Task: estimate the PET-MAD-S 1.6 (machine-learned potential) result for the gallium niobium nitride Ga₃Nb₃N₈ (Pm).
Answer: lowest zone-centre optic mode frequency (negative when imaginary) 85.79 cm⁻¹

Task: estimate the mBJ result for the silver copper oxide Ag₃Cu₅O₄ (C2).
Answer: m_h* (harmonic average over directions) 0.842 m_e

Task: estimate the rigid-ion Morse (force field) result for high-temperature clinoenstatite (magnesium metasilicate) (C2/c).
Answer: atomic volume 11.0 Å3/atom
Measurements on MgSiO3 (Pbca) find a volume of 10.42 Å³/atom (diffraction).

Q: What does r2SCAN give for CsAuAgCl3 (Ama2)?
A: The atomic volume is 30.9 Å3/atom.

Q: What does PBEsol give for the lanthanum gold oxide LaAuO₂ (R3̄m) (P = 10 GPa) (remark: without LO-TO splitting)?
A: The highest Γ-point phonon frequency is 697 cm⁻¹.

Q: What does LAK give for the yttrium scandium indium nitride YSc₄InN₆ (Cm)?
A: The electron band mass is 0.33 m_e.

Task: estimate the r2SCAN result for PbSi3C2Ge2 (Amm2).
Answer: electronic density of states near the Fermi level (within about 0.2 eV) 0.225 states/eV per atom

Task: estimate the PBE result for the lanthanum yttrium lutetium oxide La₂YLuO₆ (P3m1) (-1.5% biaxial strain parallel to (0001)).
Answer: total energy per atom referenced to zero strain 5.645 meV atom⁻¹ and average in-plane stress (tensile positive) -4.049 GPa